Simulation summary

Measurements on unstrained Ta2O5 (Amm2) find a band gap of 4.0 eV (powder, diffuse reflectance). HSE06@PBE predicts that Ta$_{2}$O$_{5}$ (#55) (shear strain of +2.4% between the [100] and [010] directions) has a calculated lowest direct bandgap of 4.813 eV.

HSE06@PBE gives La2ReO5 (I4/m) a calculated lowest direct bandgap of 2.276 eV.

HSE06@PBE predicts that ordered AlAs$_{0.5}$Sb$_{0.5}$ (#160) has a calculated lowest direct bandgap of 0.957 eV.

Experimentally, MgZn2O3 (alloy, P63mc) has a band gap of 3.99 eV (film, optical transmission). PBEsol gives MgZn$_{2}$O$_{3}$ (#156) a calculated lowest direct bandgap of 1.270 eV.